DFT results

CaCH2O3Cl (space group C2/m, monoclinic) by DFT (PBEsol) -> V/N 12 Å³ per atom [measured: volume 11.88 Å³/atom (diffraction)]
CoNiB (space group Ima2, orthorhombic), ε_biax = +1.6% in the (001) plane by DFT (PBEsol) -> V/N 9 Å³ per atom
Ga5AlP6 (space group C222, orthorhombic), ε_biax = +2.4% in the (001) plane by PET-OMAD-S (machine-learned potential) -> V/N 21 Å³ per atom
YAl2Si2 (space group P-3m1, trigonal), uniaxial strain ε = +1.2% along [1-100] by DFT (r2SCAN) -> V/N 20 Å³ per atom [measured: unstrained YAl2Si2 (P-3m1): volume 20.06 Å³/atom (diffraction)]
kappa-phase Hf9W4S by MACE-MPA-0 (machine-learned potential) -> V/N 20 Å³ per atom
tantala (space group C2/m, monoclinic), uniaxial strain ε = +0.8% along [010] by DFT (PBEsol) -> V/N 18 Å³ per atom [measured: unstrained Ta2O5 (Pmmm): volume 12.73 Å³/atom (diffraction)]
FeCoPdNi (space group Pmmm, orthorhombic) by MACE-MPA-0 (machine-learned potential) -> V/N 13 Å³ per atom
Si6C (space group R3m, rhombohedral), uniaxial strain ε = -1.5% along [11-20] by GFN1-xTB (tight binding) -> V/N 19 Å³ per atom
BiPb2NbO6 (space group P4/mmm, tetragonal) by DFT (PBE) -> V/N 16 Å³ per atom
In3GaSe2S2 (space group R3m, rhombohedral) by PBE+D3(BJ) -> V/N 26 Å³ per atom
2H-germanium by GFN1-xTB (tight binding) -> V/N 24 Å³ per atom [measured: Ge (Fd-3m): volume 22.64 Å³/atom (298 K, diffraction)]
iron monosilicide (space group P6/mmm, hexagonal) by DFT (PBE) -> V/N 13 Å³ per atom